DFT results

Formula & Space group & System & Theory & Remark & Result & expt. \\
\hline
Sn$_{3}$Si$_{4}$Ge$_{7}$ & #160 & ordered, space group R3m, 14% unlike pairs & PBEsol & - & volume 24.2 Å³ per atom & - \\
6H-ZnSe & - & relaxed from P63mc & Stillinger-Weber (force field) & - & elastic constant C44 25.10 GPa; energy relative to the wurtzite structure 0.00 meV/atom; Poisson's ratio (Hill average) 0.311; longitudinal speed of sound in a polycrystal 4.332 km/s; transverse speed of sound in a polycrystal 2.267 km/s; elastic Debye temperature 266.3 K & ZnSe (F-43m): Poisson's ratio 0.29, longitudinal speed of sound 4.37 km/s, transverse speed of sound 2.46 km/s; ZnSe (zincblende, F-43m): Debye temperature 271 K (calorimetric, low-temperature limit) \\
tetragonal DyNi4B4 & P42/nmc & - & PBE & - & lattice constant a 5.042 Å; lattice constant c 7.025 Å & - \\
VZr$_{6}$Te$_{2}$ & #189 & - & SevenNet-0 (machine-learned potential) & - & volume 22.5 Å³ per atom & - \\
Au & Fm-3m & - & r2SCAN & - & density of states within about 0.2 eV of the Fermi level 0.271 states/eV per atom; mean Fermi velocity 14.21 10⁵ m/s; shear modulus (Hill average) 17.89 GPa; Young's modulus (Hill average) 51.67 GPa; elastic constant C11 168.3 GPa; elastic constant C12 147.2 GPa & shear modulus 27 GPa (polycrystal, pure, annealed), Young's modulus 78 GPa (isotropic), C11 192.9 GPa (fcc, single crystal, 298 K, adiabatic), C12 157 GPa (fcc) \\
SbFeO2F2 & C2/c & +1% biaxial strain in the (100) plane & r2SCAN & - & volume 13.3 Å³ per atom & unstrained SbFeO2F2 (C2/c): volume 13.15 Å³/atom (293 K, diffraction) \\
Sn2Si3 & C2/m & - & r2SCAN & - & volume 25.3 Å³ per atom & - \\
Si$_{2}$Mo$_{2}$CN & #65 & - & MACE-MPA-0 (machine-learned potential) & doubtful: it relaxed to a cell whose proportions differ from the given one's by over 8%; without LO-TO splitting & highest zone-center phonon 574 cm⁻¹ & - \\